r²SCAN gives Ti3Pt25 (space group P2/m, #10) a volumetric mass density of 19.57 g/cm3, a cohesion energy of 6.00 eV per atom and a Fermi-level density of states of 0.994 per eV per atom.
r²SCAN+rVV10 predicts that Ho2SeS2 (space group C2/c) has a ΔH_f of -2.32 eV per atom.
the study of a defect (r²SCAN+rVV10, against HSE06's band edges) gives an interstitial H atom in Hg2SnSe4 (space group I-4, #82) a ΔH_f of the defect at E_F = E_VBM + E_g/2 in its most favorable growth limit of 0.73 eV.
HSE06 predicts that MgAl2S4 (space group P-3m1, #164) has a calculated smallest direct gap of 3.18 eV. When MgAl2S4 (Pnma) is measured, the band gap is 4.33 eV (single crystal, 13 K, optical absorption).
LDA predicts that Zn14AuHf13O42 (space group P1, #1) (compare: mixture) has a DFT-LDA atomic volume of 11.12 Å³ per atom, an energy of formation ΔE_f (DFT-LDA) of -2.734 eV per atom and a maximum atomic moment m_max within the LDA of 0.32 Bohr magnetons.
HSE06+D3 gives LiHgCdInS4 (space group P-1) a ΔH_f of -0.72 eV per atom.
PBEsol gives YFe11Si (space group Imm2) a volume per atom of 12.0 Å³ per atom.
r²SCAN gives Li2Mg3Ge2Se8 (space group P21/m) a ΔH_f of -0.98 eV per atom.
r²SCAN+rVV10 predicts that SnNbS2 (space group P21/c) has a volume per atom of 20.9 Å³ per atom. In the lab, SnNbS2 (P63/mmc) shows a volume of 20.78 Å³/atom (diffraction).
r²SCAN+rVV10, against HSE06's band edges gives an interstitial H atom in MoAs2Te2 (space group P3m1, #156) a donor energy level below the bottom of the conduction band of 0.26 eV, an acceptor level position above E_v of 0.71 eV, a distance of the deepest charge transition level from the closer band edge of 0.26 eV and a formation energy of H_i⁺ at the VBM of 0.86 eV.
r²SCAN predicts that the (110) surface of Li3PSe4 (space group Pmn21) has a specific surface energy of 0.21 J/m2.
DD-RSH-CAM gives SiS2 (space group P42/nmc, #137) a calculated bandgap difference (lowest direct − fundamental, DD-RSH-CAM) of 0.39 eV.
r²SCANh predicts that Cu15BeB16PSe31 (space group P1, #1) has a calculated band-gap energy of 1.97 eV.
r²SCAN gives LaInS3 (space group Pnma, #62) a G of 27 GPa and a modulus of elasticity of 71 GPa.
r²SCAN+D4 gives SbTeSe4 (space group P2/m) a K_0 of 31 GPa.
r²SCAN gives the (0001) facet of NdBe2BN3H (space group P-62c, #190) (remark: 4f levels left out) an ionization energy of 2.77 eV.
r²SCAN gives ZnMoN2 (space group P63/mmc, #194) a volumetric mass density of 8.05 g/cm3, an energy relative to the most stable decomposition products of 22 meV atom⁻¹ and a cohesion energy of 4.59 eV per atom.
r²SCAN gives CuBS2 (space group Pca21, #29) a K_0 of 122 GPa.
r²SCAN gives Y3ThGe3 (space group R3c, #161) a volume per atom of 25.4 Å³ per atom.
HSE06 predicts that Li3LaN2 (space group I-42d, #122) has a calculated band-gap energy of 2.67 eV.
r²SCAN gives Ti4Co7Ge4 (space group Fd-3m, #227) a ΔH_f of -0.48 eV per atom.
r²SCAN+rVV10 gives the (010) surface of LiCuAl2Se4 (space group Pc) an electron affinity χ from a semilocal functional of 3.44 eV and a semilocal IP of 5.75 eV.
HSE06 gives SnV2I6 (space group P-3m1) a calculated band-gap energy of 2.81 eV.
HSE06 predicts that Ba2TiGe2O8 (space group P4bm) has a calculated band-gap energy of 5.57 eV.
r²SCAN gives ScIn3S6 (space group R3, #146) a ΔH_f of -1.09 eV per atom.
r²SCAN predicts that the (20-1) facet of Sc2CoSi2 (space group C2/m, #12) has a work function Φ of 3.21 eV.
r²SCAN gives CsPd2As2 (space group C2/m, #12) a volumetric mass density of 6.16 g/cm3, an energy relative to the most stable decomposition products of -56 meV atom⁻¹, a cohesion energy of 3.49 eV per atom and a Fermi-level density of states of 0.28 per eV per atom.
r²SCAN predicts that Os3Ir2B (space group P-6m2) has a volume per atom of 12.9 Å³ per atom.
LDA gives LaOs (space group P63/mmc) a magnetic moment per atom of 0.00 Bohr magnetons per atom.
r²SCAN+U+rVV10 predicts that Cr18Si5O33(CH3)5(BO3) (space group P3, #143) has a volume per atom of 11.1 Å³ per atom.
r²SCAN predicts that LuPd2Sn (space group Fm-3m) has a K_0 of 128 GPa.
r²SCAN predicts that Nb3Ag (space group P4/nmm, #129) has a magnetic moment per atom of 0.00 Bohr magnetons per atom.